{"compound": "D03 Fe₃Al", "method": "RPBE", "energy of formation [eV per atom]": -0.18, "experimental value": "formation enthalpy = -78 kJ/mol (assessed experimental data)"}
{"compound": "rock-salt PbSe", "space_group": "Fm3̄m", "method": "MACE-MPA-0 (a learned potential that was trained on PBE), at its own relaxed structure and not DFT's", "energy of formation [eV per atom]": -0.58, "experimental value": "formation enthalpy = -103 kJ/mol (cubic)"}
{"compound": "double perovskite Ba₂NiWO₆", "method": "HSE06", "energy of formation [eV per atom]": -2.51}
{"compound": "Cu2SnS3", "space_group": "Cc", "method": "RPBE", "energy of formation [eV per atom]": -0.28, "experimental value": "formation enthalpy = -263.8 kJ/mol (powder, measured enthalpy of 2CuS + SnS reaction)"}
{"compound": "rock-salt CdO", "method": "r²SCAN", "energy of formation [eV per atom]": -1.26, "experimental value": "formation enthalpy = -258.2 kJ/mol, or -1.338 eV/atom (monteponite)"}
{"compound": "monoclinic TaNi₃", "method": "MS2", "energy of formation [eV per atom]": -0.32}
{"compound": "TaCl₃", "space_group": "C2/m", "method": "vdW-DF-cx", "energy of formation [eV per atom]": -1.34, "experimental value": "TaCl3 (phase not stated): formation enthalpy = -553.12 kJ/mol (298 K)"}
{"compound": "CsCl-type TlI", "space_group": "Pm-3m", "method": "HSEsol", "energy of formation [eV per atom]": -0.65, "experimental value": "TlI (Cmcm): formation enthalpy = -123.8 kJ/mol, or -0.6416 eV/atom (298 K)"}
{"compound": "cristobalite-type BPO4", "space_group": "I-4", "method": "BEEF-vdW", "energy of formation [eV per atom]": -2.25}
{"compound": "Ti₂GaN", "space_group": "P6₃/mmc", "method": "MS2", "energy of formation [eV per atom]": -1.29}
{"compound": "YbVO4", "space_group": "I41/amd", "method": "GGA-PBEsol", "energy of formation [eV per atom]": -2.78}
{"compound": "Ti5Ge3", "space_group": "P63/mcm", "method": "vdW-DF-cx", "energy of formation [eV per atom]": -0.76, "experimental value": "formation enthalpy = -0.723 eV per atom (give or take 0.052, by the third law with an estimated entropy, at 298 K, by Knudsen effusion mass spectrometry)"}
{"compound": "FeB-type YNi", "method": "BLYP", "energy of formation [eV per atom]": -0.57}
{"compound": "CsCu2I3", "space_group": "Cmcm", "method": "MS2", "energy of formation [eV per atom]": -0.60}
{"compound": "IrGe", "space_group": "Pnma", "method": "revPBE+D3", "energy of formation [eV per atom]": -0.35, "experimental value": "formation enthalpy = -66.21 kJ/mol (direct synthesis calorimetry)"}
{"compound": "Rb₂Zn₃(SeO₃)₄", "space_group": "P2₁/c", "method": "vdW-DF3-opt2", "energy of formation [eV per atom]": -1.32}